Computed values

Hf2S3Se [Pm] | HSE06 | computed smallest direct gap 1.765 eV
orthorhombic BaIn2S2Se2 [Cccm] | MACE-MPA-0 (machine-learned potential) | shear modulus (Hill average) 14.40 GPa | Young's modulus (Hill average) 36.60 GPa | Poisson's ratio (Hill average) 0.271 | longitudinal speed of sound in a polycrystal 3.195 km/s | transverse speed of sound in a polycrystal 1.791 km/s | elastic Debye temperature 188.7 K
orthorhombic TiTaRuAl3 [Amm2] | vdW-DF3-opt1 | density of states within about 0.2 eV of the Fermi level 0.644 states/eV per atom
AlBiO4 [Cmmm] | r2SCAN | elastic Debye temperature 548.8 K
cooperite (PtS), biaxial ε∥ = -1.6%, (110) plane | M08-HX | computed smallest direct gap 4.743 eV [experimental value: unstrained PtS (P42/mmc): band gap 1.4 eV (powder, diffuse reflectance)]
tetragonal CsKPdBr4 [I-4m2] | AM05 | bulk modulus 8 GPa
tetragonal ordered MgSn0.5Ge0.5P2 [I-4] | PET-OMAD-S (machine-learned potential) | volume 23.4 Å³ per atom
tetragonal IrNi4Zn5 [P4/mmm] | LDA | density of states within about 0.2 eV of the Fermi level 0.412 states/eV per atom